DFT results

Zn2Al3 (space group P-3m1) by GGA-PBEsol → cell volume per atom 17.3 Å³/atom
LiNaBi2Ti4O12 (space group Amm2) by r²SCAN → cell volume per atom 12.5 Å³/atom
Cd3In (space group Pm-3m) by r2SCAN-L → cell volume per atom 23.2 Å³/atom
Hf3TiFe2 (space group Amm2) by r²SCAN (remark: doubtful) → cell volume per atom 17.1 Å³/atom
LiTaF6 (space group P4_2/mcm) by PET-MAD-S 1.6 (machine-learned potential) → cell volume per atom 12.0 Å³/atom
Pd3Ni2 (space group C2/c), spins alternating (001) planes by GGA-PBEsol → cell volume per atom 13.0 Å³/atom
Mg4PdCu2 (space group R-3m) by BEEF-vdW → cell volume per atom 18.1 Å³/atom
TaNb2N3 (space group R32) by r²SCAN → cell volume per atom 10.8 Å³/atom
HgMg3Se3Te (space group P3m1) by GGA-PBEsol → cell volume per atom 28.3 Å³/atom
URu2Si2 (space group I4/mmm) by GGA-PBEsol (remark: not the ground state) → cell volume per atom 15.9 Å³/atom [experiment: volume 16.30 Å³/atom (diffraction)]
Nb5WC3N3 (space group P3m1), -1.5% biaxial strain in the (10-10) plane by PET-OMAD-S (machine-learned potential) → cell volume per atom 10.6 Å³/atom
S (space group Pnnm), at 6 GPa by rev-vdW-DF2 → cell volume per atom 19.7 Å³/atom [experiment: S (Pnnm) at ambient pressure: volume 26.05 Å³/atom (diffraction)]